## CsKAgAs (Ama2, #40)
PBEsol+D3(BJ) results
cell volume per atom: 30.1 Å3/atom

## TiPd5Zn (P4/mmm)
SG4 results
cell volume per atom: 15.2 Å3/atom

## ZnTiO₃ (Cmc2₁, #36), uniaxial strain ε = +1.5% along [010]
SevenNet-0+D3(BJ) (machine-learned potential) results
cell volume per atom: 10.7 Å3/atom

## Cu3Sn (P63/mmc), +2% biaxial strain in the (0001) plane
DFT-LDA results
cell volume per atom: 13.8 Å3/atom
observed: unstrained Cu3Sn (Cmcm): volume = 14.29 Å³/atom (293 K, diffraction)

## Ni2GeO4 (Fd-3m), at 16 GPa
r2SCAN+rVV10 results
cell volume per atom: 9.2 Å3/atom

## Zr₂TaRu₆Zn₃ (Cmmm, #65)
DFT (PBEsol) results
cell volume per atom: 14.8 Å3/atom

## FrAgF₅ (C2/m, #12), under biaxial strain of +1% in the (010) plane
HISS results
cell volume per atom: 19.6 Å3/atom

## Ta₂Co₃Cu (R3̄m, #166)
CHGNet 0.3.0 (machine-learned potential) results
cell volume per atom: 12.8 Å3/atom